First-principles data

We ran r2SCAN meta-GGA on BaSrHf2O6 (Imm2) and found that its computed band gap is 4.5 eV.
We ran DFT (PBEsol) on ZnGaAl (R-3m) and found that its computed band gap is 0.0 eV.
We ran PBE0@PBE on GeSi2O6 (C222) and found that its computed band gap is 7.3 eV.
We ran DFT-LDA on GeGa2Te4 (R3m) and found that its computed band gap is 0.0 eV.
We ran GW (G0W0@PBE) on SnSiO4 (Cmmm) (biaxially strained by +1.5% in the (001) plane) and found that its computed band gap is 3.3 eV.
When Se (P3121) is calculated with optB88-vdW, the computed band gap is 0.5 eV. Experiment gives it a band gap of 1.8 eV (grey (trigonal)).
When K2NiF4-type Sr2SnO4 (I4/mmm) (biaxially strained by +2% in the (100) plane) is calculated with DFT (PBEsol), the computed band gap is 2.6 eV. Measurements on unstrained Sr2SnO4 (Cmce) find an optical gap of 4.6 eV (roughly, at an unstated temperature, by optical absorption).
We ran DFT (PBE) on Li4AsH (I41/a) and found that its computed band gap is 1.0 eV.
We ran PBE0 on In4O4SeS (P-6m2) (+1% equibiaxial strain in (0001), other strain components zero) and found that its computed band gap is 0.6 eV.
When TiSiO4 (Cmmm) (-0.75% biaxial strain in the (001) plane) is calculated with HSEsol, the computed band gap is 2.6 eV.
When TaWS4 (P-6m2) (lattice parameters set to TaWSe4 values) is calculated with PW91, the computed band gap is 0.0 eV.
When Sn3Ge3Si6N16 (P1) (biaxially strained by -0.75% in the (010) plane) is calculated with r2SCAN meta-GGA, the computed band gap is 3.2 eV.
We ran PBE0 on cuprite Cu2O (+1.5% equibiaxial strain in (001), other strain components zero) and found that its computed band gap is 2.8 eV. In the lab, unstrained Cu2O (Pn-3m) shows a band gap of 2.2 eV (0 K).
When paraelectric LiNbO3 is calculated with PBE0@PBE, the computed band gap is 5.1 eV. In experiments on LiNbO3 (R3c), the band gap is 4.0 eV (approximate).
When KNbO3 (P4mm) (-2.25% uniaxial strain along [110]) is calculated with HSE06 hybrid DFT, the computed band gap is 2.9 eV.
When cubic perovskite CsCdF3 (Pm-3m) ([001], [110] shear strain component = +1.2%) is calculated with HSE06@PBE, the computed band gap is 5.2 eV.
We ran PBE0 on CdZn3S4 (Pm) (-2.4% equibiaxial strain in (100), other strain components zero) and found that its computed band gap is 3.6 eV. As measured, Cd0.25Zn0.75S (alloy, P63mc) has a band gap of 3.2 eV (film, optical absorption).
When Au2CdMnCl6 (R3) is calculated with HSE03, the computed band gap is 2.7 eV.
When CoCl2 (P-3m1) is calculated with HSE06 hybrid DFT, the computed band gap is 4.0 eV. In the lab, CoCl2 (R-3m) shows an optical gap of 3.35 eV (single crystal, charge-transfer absorption edge).
When MoSnSe4 (P-6m2) (on the lattice of MoReSe4) is calculated with PBE+D3(BJ), the computed band gap is 0.0 eV.
We ran r2SCAN meta-GGA on FePSe3 (R-3) and found that its computed band gap is 0.5 eV. As measured, it has a band gap of 1.3 eV.
We ran r2SCAN meta-GGA on Mn2Fe5 (R-3m) (uniaxial ε_[0001] = +4.5%, ε_⊥ = 0) (remark: doubtful) and found that its computed band gap is 0.0 eV.
When Li4SrSe2I2 (P4/mmm) (uniaxial ε_[110] = +2%, ε_⊥ = 0) is calculated with RPBE, the computed band gap is 2.5 eV.
We ran HSE03 on Mg2BVO6 (R3) and found that its computed band gap is 4.2 eV.
When NaLiTa2O6 (Pmm2) is calculated with HSE06@PBE, the computed band gap is 4.1 eV.
We ran HSE06 hybrid DFT on ScPb2TaO6 (Pmm2) (biaxially strained by +1% in the (001) plane) and found that its computed band gap is 3.5 eV.
We ran HSE06 hybrid DFT on full-Heusler NbFe2Al (Fm-3m) and found that its computed band gap is 1.3 eV.
We ran r2SCAN meta-GGA on Ti2CN (Pmm2) and found that its computed band gap is 0.0 eV.
We ran HSEsol on Mg4ZrN4 (P-43m) and found that its computed band gap is 3.5 eV.
We ran HSE06 hybrid DFT on Ge3Si (R3m) (-3% equibiaxial strain in (10-10), other strain components zero) and found that its computed band gap is 0.9 eV.
We ran DFT (PBE) on HfZr2O6 (P-3m1) and found that its computed band gap is 3.3 eV.
We ran HSE06@PBE on SnBr2 (Pnma) (-2.4% biaxial strain in the (001) plane) and found that its computed band gap is 3.0 eV. Experimentally, unstrained SnBr2 (Pnma) has a band gap of 3.4 eV.